Task: estimate the r2SCANh result for hexagonal Bi₂Ge₃O₉ [P6₃/m].
Answer: theoretical Eg 4.56 eV

Task: estimate the revPBE result for hexagonal BiTeCl [P6₃mc] (remark: it relaxed far from the starting structure).
Answer: average volume per atom 45.6 Å^3/atom

Task: estimate the vdW-DF3-opt2 result for CaB4O7 [P21/c].
Answer: average volume per atom 9.8 Å^3/atom

Experiment gives NbS2Cl2 (C2/m) a volume of 21.75 Å³/atom (diffraction).
Task: estimate the PBE+D3 result for NbS2Cl2 [C2/m].
Answer: average volume per atom 21.3 Å^3/atom

Q: What does GLLB-SC give for bytízite (Cu₃SbSe₃) (based on the r2SCAN crystal structure)?
A: The theoretical smallest direct gap is 1.61 eV.

As measured, Sb2O5 (C2/c) has a formation enthalpy of -230 kcal/mol (298 K).
Task: estimate the PET-OMat (a learned potential that was trained on PBE), at its own relaxed structure and not DFT's result for monoclinic Sb₂O₅ [C2/c].
Answer: E_form -1.24 eV/atom

When TeO2 (P41212) is measured, the smallest direct gap is 3.79 eV (alpha-TeO2 (paratellurite), powder, diffuse reflectance spectroscopy).
Q: What does B3LYP give for alpha-TeO₂ (based on the r2SCAN crystal structure)?
A: The theoretical smallest direct gap is 4.66 eV.

When ZnAl2O4 (Fd-3m) is measured, a = 8.1 Å (H1_1 (spinel type), diffraction).
Q: What does optB86b-vdW give for ZnAl2O4 spinel [Fd-3m]?
A: The a is 8.127 Å.